Computed values

1. CaPbO2S (P4mm): r²SCAN mass density 5.514 g/cm^3, average nearest-neighbor distance ⟨d<sub>NN</sub>⟩ 2.270 Å, unit-cell parameter a 3.963 Å, unit-cell parameter c 5.968 Å, average nearest-neighbor distance at the 4-coordinate Pb site 2.178 Å
2. HfZnCuAl (F-43m): r²SCAN mass density 9.088 g/cm^3, average nearest-neighbor distance ⟨d<sub>NN</sub>⟩ 2.707 Å, unit-cell parameter a 6.252 Å, average nearest-neighbor distance at the 8-coordinate Zn site 2.707 Å
3. HfSi (Fm-3m): r²SCAN mass density 8.987 g/cm^3, average nearest-neighbor distance ⟨d<sub>NN</sub>⟩ 2.672 Å, unit-cell parameter a 5.345 Å, average nearest-neighbor distance at the 6-coordinate Si site 2.672 Å [experiment: HfSi (FeB type, Pnma): density = 10.27 g/cm³]
4. intermetallic Ta<sub>10</sub>PdPt (#12): r²SCAN mass density 16.81 g/cm^3, average nearest-neighbor distance ⟨d<sub>NN</sub>⟩ 2.791 Å, unit-cell parameter a 9.272 Å, lattice parameter b 6.662 Å, unit-cell parameter c 7.140 Å, cell angle beta (conventional cell) 108.9 °
5. ordered Ba<sub>0.5</sub>Ca<sub>0.5</sub>AgAs<sub>0.75</sub>P<sub>0.25</sub> (#8): r²SCAN mass density 5.890 g/cm^3, average nearest-neighbor distance ⟨d<sub>NN</sub>⟩ 2.821 Å, unit-cell parameter a 18.38 Å, lattice parameter b 4.516 Å, unit-cell parameter c 7.823 Å, cell angle beta (conventional cell) 115.2 °
6. Ta6NiPt3 (Amm2): r²SCAN mass density 17.39 g/cm^3, average nearest-neighbor distance ⟨d<sub>NN</sub>⟩ 2.717 Å, unit-cell parameter a 4.666 Å, lattice parameter b 4.665 Å, unit-cell parameter c 15.17 Å, average distance from Ni to its 9 nearest neighbors 2.761 Å
7. In (I4/mmm): GGA-PBEsol mass density 7.469 g/cm^3, unit-cell parameter a 3.238 Å, unit-cell parameter c 4.870 Å, average In-site bond length (first coordination sphere) 3.302 Å [experiment: density = 7.31 g/cm³ (distorted ccp), a = 3.251, c = 4.947 Å (bct, 293 K)]
8. intermetallic TiNbPd<sub>2</sub> (#123): r²SCAN mass density 9.360 g/cm^3, average nearest-neighbor distance ⟨d<sub>NN</sub>⟩ 2.799 Å, unit-cell parameter a 3.958 Å, unit-cell parameter c 4.005 Å, average nearest-neighbor distance at the 12-coordinate Ti site 2.810 Å
9. In2O3 (Pmma): GGA-PBEsol mass density 6.975 g/cm^3, average nearest-neighbor distance ⟨d<sub>NN</sub>⟩ 2.117 Å, unit-cell parameter a 7.473 Å, lattice parameter b 3.391 Å, unit-cell parameter c 5.216 Å, average In-site bond length (first coordination sphere) 2.185 Å [experiment: In2O3 (bcc, Ia-3): density = 7.18 g/cm³]
10. hafnium titanium niobium nitride (Hf<sub>2</sub>TiNbN) (#123): GGA-PBEsol mass density 10.56 g/cm^3, average nearest-neighbor distance ⟨d<sub>NN</sub>⟩ 2.304 Å, unit-cell parameter a 4.460 Å, unit-cell parameter c 4.047 Å, average nearest-neighbor distance at the 12-coordinate Nb site 3.059 Å
11. zirconium zinc carbide (Zr<sub>2</sub>ZnC) (#166): r²SCAN mass density 6.465 g/cm^3, average nearest-neighbor distance ⟨d<sub>NN</sub>⟩ 2.461 Å, unit-cell parameter a 3.323 Å, unit-cell parameter c 20.94 Å, average nearest-neighbor distance at the 12-coordinate Zn site 3.124 Å
12. MgZnSSe (P4/mmm): r²SCAN mass density 4.551 g/cm^3, average nearest-neighbor distance ⟨d<sub>NN</sub>⟩ 2.617 Å, unit-cell parameter a 3.702 Å, unit-cell parameter c 5.345 Å, average nearest-neighbor distance at the 6-coordinate Zn site 2.636 Å
13. SnMoS2Se2 (P3m1): r²SCAN+rVV10 mass density 5.484 g/cm^3, average nearest-neighbor distance ⟨d<sub>NN</sub>⟩ 2.537 Å, unit-cell parameter a 3.543 Å, unit-cell parameter c 24.32 Å, average nearest-neighbor distance at the 6-coordinate Mo site 2.523 Å
14. B20 CoSi (#198), ε_[110] = -2.4%, uniaxial: r²SCAN mass density 6.939 g/cm^3, average nearest-neighbor distance ⟨d<sub>NN</sub>⟩ 2.279 Å, min. Si–1NN distance 2.268 Å, maximum first-shell Si–neighbour separation r<sub>max</sub> 2.728 Å, mean transverse strain ε<sub>trans</sub> 0.677 % [experiment: unstrained CoSi (B20, P213): density = 6.5 g/cm³]
15. barium antimonide (BaSb) (#12): GGA-PBEsol mass density 5.641 g/cm^3, average nearest-neighbor distance ⟨d<sub>NN</sub>⟩ 3.155 Å, unit-cell parameter a 12.40 Å, lattice parameter b 4.780 Å, unit-cell parameter c 5.223 Å, cell angle beta (conventional cell) 99.85 °
16. ordered PdSi<sub>0.25</sub>Ge<sub>0.75</sub> (#25): r²SCAN mass density 7.006 g/cm^3, average nearest-neighbor distance ⟨d<sub>NN</sub>⟩ 2.443 Å, unit-cell parameter a 2.848 Å, lattice parameter b 3.898 Å, unit-cell parameter c 14.34 Å, average nearest-neighbor distance at the 4-coordinate Pd site 2.541 Å
17. francium scandium telluride (FrScTe<sub>2</sub>) (#194): HSE mass density 5.906 g/cm^3, average nearest-neighbor distance ⟨d<sub>NN</sub>⟩ 3.187 Å, unit-cell parameter a 4.359 Å, unit-cell parameter c 17.88 Å, average nearest-neighbor distance at the 6-coordinate Sc site 2.972 Å
18. PdSe2 (Pa-3), +0.75% biaxial strain in the (001) plane: GGA-PBEsol mass density 7.517 g/cm^3, average nearest-neighbor distance ⟨d<sub>NN</sub>⟩ 2.484 Å, maximum first-shell Se–neighbour separation r<sub>max</sub> 2.587 Å [experiment: unstrained PdSe2 (distorted pyrite-type orthorhombic, Pbca): density = 6.77 g/cm³]
19. intermetallic BaCa<sub>2</sub>Bi<sub>2</sub> (#164): r²SCAN mass density 5.166 g/cm^3, average nearest-neighbor distance ⟨d<sub>NN</sub>⟩ 3.296 Å, unit-cell parameter a 5.268 Å, unit-cell parameter c 8.498 Å, average nearest-neighbor distance at the 4-coordinate Bi site 3.220 Å
20. Hf4CuC2S (P-6m2): GGA-PBEsol mass density 11.71 g/cm^3, average nearest-neighbor distance ⟨d<sub>NN</sub>⟩ 2.376 Å, unit-cell parameter a 3.287 Å, unit-cell parameter c 12.64 Å, average nearest-neighbor distance at the 12-coordinate Cu site 3.035 Å
21. ordered Ba<sub>0.75</sub>Sr<sub>0.25</sub>O (#221): r²SCAN mass density 5.742 g/cm^3, average nearest-neighbor distance ⟨d<sub>NN</sub>⟩ 2.731 Å, unit-cell parameter a 5.462 Å, average distance from Ba to its 6 nearest neighbors 2.731 Å, average distance from Sr to its 6 nearest neighbors 2.731 Å
22. In<sub>2</sub>Ga<sub>4</sub>AlAsSb<sub>6</sub> (#8): r²SCAN mass density 5.367 g/cm^3, average nearest-neighbor distance ⟨d<sub>NN</sub>⟩ 2.631 Å, unit-cell parameter a 31.30 Å, lattice parameter b 4.377 Å, unit-cell parameter c 6.179 Å, cell angle beta (conventional cell) 101.4 °
23. AgBGeO<sub>4</sub> (#82): r²SCAN mass density 5.202 g/cm^3, average nearest-neighbor distance ⟨d<sub>NN</sub>⟩ 1.647 Å, unit-cell parameter a 4.789 Å, unit-cell parameter c 7.107 Å, average nearest-neighbor distance at the 4-coordinate B site 1.479 Å
24. rubidium yttrium sulfide (RbYS<sub>2</sub>) (#160): r²SCAN mass density 3.595 g/cm^3, average nearest-neighbor distance ⟨d<sub>NN</sub>⟩ 2.905 Å, unit-cell parameter a 4.048 Å, unit-cell parameter c 23.29 Å, average nearest-neighbor distance at the 6-coordinate Rb site 3.345 Å
25. Sc2TiNb3Mo3Ga3 (Cmm2): r²SCAN mass density 7.428 g/cm^3, average nearest-neighbor distance ⟨d<sub>NN</sub>⟩ 2.757 Å, unit-cell parameter a 4.709 Å, lattice parameter b 14.10 Å, unit-cell parameter c 6.152 Å, average distance from Ti to its 14 nearest neighbors 3.001 Å
26. niobium vanadium selenide (Nb<sub>3</sub>VSe<sub>10</sub>) (#1): GGA-PBEsol mass density 6.027 g/cm^3, average nearest-neighbor distance ⟨d<sub>NN</sub>⟩ 2.434 Å, unit-cell parameter a 6.389 Å, lattice parameter b 6.498 Å, unit-cell parameter c 8.277 Å, average distance from Nb to its 6 nearest neighbors 2.556 Å
27. Y<sub>3</sub>BiO<sub>4</sub>Se<sub>2</sub> (#38): HSE mass density 6.543 g/cm^3, average nearest-neighbor distance ⟨d<sub>NN</sub>⟩ 2.425 Å, unit-cell parameter a 5.407 Å, lattice parameter b 5.411 Å, unit-cell parameter c 12.10 Å, average distance from Bi to its 4 nearest neighbors 2.241 Å
28. zinc titanium oxide (Zn<sub>2</sub>TiO<sub>4</sub>) (#227): r²SCAN mass density 5.369 g/cm^3, average nearest-neighbor distance ⟨d<sub>NN</sub>⟩ 1.915 Å, unit-cell parameter a 8.436 Å, average nearest-neighbor distance at the 4-coordinate Ti site 1.840 Å [experiment: density = 5.32 g/cm³ (spinel, X-ray density), a = 8.467 Å (β, cubic spinel)]
29. L12 Ag<sub>3</sub>Mg: r²SCAN mass density 8.258 g/cm^3, average nearest-neighbor distance ⟨d<sub>NN</sub>⟩ 2.914 Å, unit-cell parameter a 4.120 Å, average nearest-neighbor distance at the 12-coordinate Mg site 2.914 Å [experiment: a = 4.109 Å (diffraction)]
30. gold silver bromide (AuAgBr<sub>6</sub>) (#149): r²SCAN mass density 5.835 g/cm^3, average nearest-neighbor distance ⟨d<sub>NN</sub>⟩ 2.577 Å, unit-cell parameter a 6.445 Å, unit-cell parameter c 6.204 Å, average Br-site bond length (first coordination sphere) 2.551 Å
31. ordered ScClI<sub>0.5</sub>Br<sub>1.5</sub> (#1): HSE06+D3 mass density 3.357 g/cm^3, average nearest-neighbor distance ⟨d<sub>NN</sub>⟩ 2.600 Å, unit-cell parameter a 6.592 Å, lattice parameter b 6.719 Å, unit-cell parameter c 7.007 Å, average distance from I to its 2 nearest neighbors 2.863 Å
32. LiGeP (#156): r²SCAN mass density 3.226 g/cm^3, average nearest-neighbor distance ⟨d<sub>NN</sub>⟩ 2.488 Å, unit-cell parameter a 3.564 Å, unit-cell parameter c 5.173 Å, average nearest-neighbor distance at the 6-coordinate Li site 2.863 Å